Calculated properties

| crystal | space group | system | theory | cell volume per atom [Å^3/atom] | measured |
|---|---|---|---|---|---|
| ordered Sn0.4Ge0.6Te | Cm, No. 8 | - | DFT (PBE) | 30.1 | - |
| MgH2 | Pnma | - | DFT (PBEsol) | 8.1 | MgH2 (P42/mnm): volume 10.27 Å³/atom (diffraction) |
| TiNbMo2 | C2/m | - | DFT (PBEsol) | 15.8 | - |
| L10 PtZn | - | - | MS2 | 13.9 | volume 14.40 Å³/atom (diffraction) |
| fct FePt | - | +1% biaxial strain in the (001) plane | SevenNet-0 (machine-learned potential) | 14.2 | unstrained FePt (P4/mmm): volume 13.70 Å³/atom (diffraction) |
| ordered In1.5Ga0.5O3 | R3, No. 146 | -1.2% uniaxial strain along [0001] | PET-MAD-S 1.6 (machine-learned potential) | 11.8 | - |
| TaSiC2 | P3m1 | +2.25% uniaxial strain along [0001] | DFT (PBE) | 12.6 | - |
| ZrMo3Si8 | C222 | - | SevenNet-l3i5 (machine-learned potential) | 14.3 | - |
| MnFe3 | P4/mmm, No. 123 | -1% biaxial strain in the (110) plane | MEAM (force field) | 11.8 | - |
| ordered Mg0.625Zn0.375O | R3m, No. 160 | -0.75% biaxial strain in the (0001) plane | PET-OMAD-S+D3(BJ) (machine-learned potential) | 9.2 | - |
| Y2AuCuSb4 | P-4m2, No. 115 | +3% biaxial strain in the (001) plane | PET-MAD-S 1.6 (machine-learned potential) | 24.0 | - |
| ordered PbHf0.5Ti0.5O3 | Pmm2, No. 25 | - | DFT (PBE) | 13.9 | - |
| TiNbRu4Al2 | P4/mmm, No. 123 | +1% biaxial strain in the (001) plane | DFT (PBEsol) | 14.2 | - |
| Pb4C3Ge | Amm2, No. 38 | -1% biaxial strain in the (010) plane | rev-vdW-DF2 | 22.7 | - |
| Si3Ge3N8 | R3 | +4.5% uniaxial strain along [0001] | DFT (PBEsol) | 10.8 | - |
| Co5Ni2SiGe3 | P-6m2, No. 187 | at 6 GPa | DFT (PBEsol) | 11.3 | - |